Simulation summary

| compound | space group | system | method | result | experiment |
|---|---|---|---|---|---|
| cubic CoFe3N4 | P-43m, cubic | - | r2SCAN meta-GGA | formation energy -0.1 eV/atom | - |
| monoclinic AlRuVO5 | P21/c, monoclinic | - | r2SCAN+U | largest atomic magnetic moment 1.50 Bohr magnetons; volume magnetization μ0M 0.23 T; min(E_non-FM) − EFM -9 meV per magnetic atom | - |
| WGaSi | P222 | - | r2SCAN meta-GGA | magnetic moment 0.0 μ_B/atom | - |
| hexagonal ThMg2CrC2N2 | P63/mmc, hexagonal | - | DFT (PBEsol) | G 66 GPa; E 169 GPa | - |
| (11-20)-oriented hexagonal BiHg3SeS3Br surface | P63mc, hexagonal | - | r2SCAN+rVV10 | specific surface energy 0.5 J m⁻² | - |
| tetragonal FeGa2Sn | I-4, tetragonal | - | r2SCAN meta-GGA | volume per atom 20 Å^3/atom | - |
| tetragonal Ga2Te5 | I4/m, tetragonal | - | HSE06 hybrid DFT | calculated energy band gap 1.5 eV | Ga2Te5 (I4/m): smallest direct gap 1.36 eV (film, optical absorption corrected for scattering) |
| hexagonal VPt2Sb3 | P63/mmc, hexagonal | - | r2SCAN+rVV10 | largest atomic magnetic moment 2.31 Bohr magnetons; volume magnetization μ0M 0.00 T; magnitude of the spin polarization at the Fermi level 0.00 %; min(E_non-FM) − EFM -14 meV per magnetic atom | - |
| tetragonal Nb2Si | I4/mcm, tetragonal | non-spin-polarized | r2SCAN meta-GGA | volume per atom 16 Å^3/atom | - |
| monoclinic CoPd7Ga4 | Pm, monoclinic | - | r2SCAN meta-GGA | G 52 GPa; E 140 GPa | - |
| Mg4ScPS4 | I4/m | - | HSE06 hybrid DFT | calculated Eg^dir 2.76 eV | - |
| BaCo2NbN3 | Cc | - | r2SCAN meta-GGA | largest atomic magnetic moment 1.74 Bohr magnetons; volume magnetization μ0M 0.00 T; min(E_non-FM) − EFM -27 meV per magnetic atom | - |